Simulation summary

Ga2AlPAs2 [I-4m2], P_Ga⁰, 30-atom supercell
functional: HSE06@PBE
theoretical maximum gap around the Fermi energy: 0.905 eV
theoretical E_LUMO − E_HOMO: 0.756 eV

HfSSe, V_Hf⁰ (next to 4 S and 2 Se) in a sheet, 27-atom supercell
functional: HSE06@PBE
theoretical maximum gap around the Fermi energy: 2.351 eV
theoretical E_LUMO − E_HOMO: 2.351 eV

TiSi2O6 [C222], neutral Si vacancy, 36-atom cell
functional: GGA-PBEsol
theoretical maximum gap around the Fermi energy: 2.592 eV
theoretical E_LUMO − E_HOMO: 2.592 eV

zinc-blende SiGe [F-43m], Sn substituting for Si, 1 in 16
functional: GFN1-xTB (tight binding)
theoretical maximum gap around the Fermi energy: 0.399 eV
theoretical E_LUMO − E_HOMO: 0.399 eV
lab value: Si0.5Ge0.5 (alloy, amorphous): optical gap = 1.45 eV (film, hydrogenated a-Si,Ge:H, about 50 at.% Ge, glow discharge, Tauc plot)

Ge3SSeTe [Cm], Te_S⁰, biaxially strained by -1.5% in the (11-20) plane, cell of 24 atoms
functional: HSE06@PBE
theoretical maximum gap around the Fermi energy: 0.598 eV
theoretical E_LUMO − E_HOMO: 0.598 eV

Ge3Si3N8 [P-6], C_N (next to 3 Ge), substituted fraction x = 1/16
functional: HSE
remark: doubtful
theoretical maximum gap around the Fermi energy: 1.865 eV

Ge2Si [C2/m]
functional: PBEsol0
theoretical maximum gap around the Fermi energy: 1.611 eV
theoretical E_LUMO − E_HOMO: 1.611 eV

WMoO6 [P4mm], Nb_W, substituted fraction x = 1/4
functional: BLYP
theoretical maximum gap around the Fermi energy: 0.370 eV
theoretical E_LUMO − E_HOMO: 0.000 eV

Na6MnTe4 [P63mc], Sb_Te (7-fold site), x_Sb = 12.5%
functional: GGA-PBEsol
theoretical maximum gap around the Fermi energy: 0.796 eV
theoretical E_LUMO − E_HOMO: 0.000 eV

InGaSeTe [P3m1]
functional: PBE+D3
theoretical maximum gap around the Fermi energy: 0.254 eV
theoretical E_LUMO − E_HOMO: 0.254 eV

SrMg2N2 [P-3m1]
functional: PBEsol0
theoretical maximum gap around the Fermi energy: 3.451 eV
theoretical E_LUMO − E_HOMO: 3.451 eV

Al2PAs [P3m1], under +1.2% of biaxial strain in the (0001) plane
functional: PBEsol+D3(BJ)
theoretical maximum gap around the Fermi energy: 1.603 eV
theoretical E_LUMO − E_HOMO: 1.603 eV

MgZnO2 [Amm2]
functional: GGA-PBEsol
theoretical maximum gap around the Fermi energy: 1.758 eV
theoretical E_LUMO − E_HOMO: 1.758 eV
lab value: MgZnO2 (alloy, P63mc): band gap = 4.5 eV (film)

trigonal Se [P3221]
functional: PBE0
theoretical maximum gap around the Fermi energy: 1.836 eV
theoretical E_LUMO − E_HOMO: 1.836 eV
lab value: band gap = 1.79 eV (hexagonal, polycrystal, 298 K, indirect, from fit to absorption edge, photovoltaic absorption edge)

SnSi7Ge8 [I-4m2], Ge_Si⁰ (site 1 of 2), 32-atom supercell
functional: HSEsol
theoretical maximum gap around the Fermi energy: 0.882 eV
theoretical E_LUMO − E_HOMO: 0.882 eV

Mo2SSe3 [P3m1], Se_S⁰, 24-atom supercell
functional: PBE+D3(BJ)
theoretical maximum gap around the Fermi energy: 0.659 eV
theoretical E_LUMO − E_HOMO: 0.659 eV

Na3CaYSe4 [P-43m]
functional: HSE
theoretical maximum gap around the Fermi energy: 3.522 eV
theoretical E_LUMO − E_HOMO: 3.522 eV

InAlN2 [P3m1], O substituting for N (next to 1 Al and 3 In), under +1% of biaxial strain in the (0001) plane (on the ordered crystal's own axes), 5.56% O
functional: GGA-PBEsol
theoretical maximum gap around the Fermi energy: 0.808 eV
theoretical E_LUMO − E_HOMO: 0.000 eV
lab value: Al0.5In0.5N (alloy, wurtzite, P63mc): optical gap = 2.56 eV (film, sputtered on sapphire, degenerate n-type 10^20-10^21 cm-3, Burstein-Moss shifted)

ScBi2AlO6 [R3]
functional: GGA-PBE
theoretical maximum gap around the Fermi energy: 2.959 eV
theoretical E_LUMO − E_HOMO: 2.959 eV

rock salt LiCl [Fm-3m], Ag_Li, substituted fraction x = 1/27
functional: GGA-PBE
theoretical maximum gap around the Fermi energy: 4.360 eV
theoretical E_LUMO − E_HOMO: 4.360 eV
lab value: undoped LiCl (rock salt, Fm-3m): band gap = 9.4 eV (mostly low-temperature values)

vacancy-ordered double perovskite Cs2PbCl6
functional: HSE
theoretical maximum gap around the Fermi energy: 4.085 eV
theoretical E_LUMO − E_HOMO: 2.485 eV

In3Al3PAs5 [Pmm2]
functional: revTPSS
theoretical maximum gap around the Fermi energy: 0.736 eV
theoretical E_LUMO − E_HOMO: 0.736 eV

ilmenite-type NaBiO3
functional: HSE06@PBE
theoretical maximum gap around the Fermi energy: 2.409 eV
theoretical E_LUMO − E_HOMO: 2.409 eV
lab value: band gap = 2.62 eV

HgZn3S3Se [P3m1]
functional: mBJ
theoretical maximum gap around the Fermi energy: 1.252 eV
theoretical E_LUMO − E_HOMO: 1.252 eV

Mn2V2O7 [C2/m], Vac_Mn⁰, 33-atom supercell
functional: HSE
remark: doubtful
theoretical maximum gap around the Fermi energy: 0.419 eV
lab value: undoped Mn2V2O7 (beta, monoclinic thortveitite-like, C2/m): band gap = 1.75 eV (powder, UV-vis diffuse reflectance)

Al2CS [R3m], neutral Al vacancy (3-fold site), 28-atom cell
functional: PBE+D3(BJ)
remark: doubtful
theoretical maximum gap around the Fermi energy: 0.424 eV

tetragonal HfO2, Nb_Hf, doped at 1 in 8, biaxially strained by -2% in the (001) plane
functional: AM05
theoretical maximum gap around the Fermi energy: 3.362 eV
theoretical E_LUMO − E_HOMO: 0.000 eV
lab value: undoped HfO2 (phase not stated): band gap = 6.0 eV

tetragonal spinel Mn3O4
functional: HSE03
remark: not the ground state
theoretical maximum gap around the Fermi energy: 1.957 eV
theoretical E_LUMO − E_HOMO: 1.957 eV
maximum local spin moment: 4.511 μ_B
lab value: ordered moment = 4.2 μB (give or take 0.1, for Mn²⁺ on the tetrahedral site, the largest, at 10 K, by neutron diffraction, on a powder of the natural mineral)

Sn3GeO8 [Immm], Bi substituting for Sn (site 2 of 2), 1 in 6
functional: HSE06+D3(BJ)
remark: doubtful
theoretical maximum gap around the Fermi energy: 0.960 eV
total spin magnetic moment of the cell: 0.000 μ_B
maximum local spin moment: 0.000 μ_B

β-Si3N4 [P63/m], O_i⁰, 28-atom supercell
functional: LAK
theoretical maximum gap around the Fermi energy: 4.560 eV
theoretical E_LUMO − E_HOMO: 4.560 eV
lab value: undoped Si3N4 (amorphous): band gap = 5.0 eV (stoichiometric)

BaSrF4 [R-3m], Ca_Sr, substituted fraction x = 1/4
functional: GGA-PBE
theoretical maximum gap around the Fermi energy: 6.386 eV
theoretical E_LUMO − E_HOMO: 6.386 eV

SnSi4Ge5 [I-4m2], Sn_Si⁰ (site 1 of 2), 30-atom supercell
functional: HSE06@PBE
theoretical maximum gap around the Fermi energy: 0.648 eV
theoretical E_LUMO − E_HOMO: 0.648 eV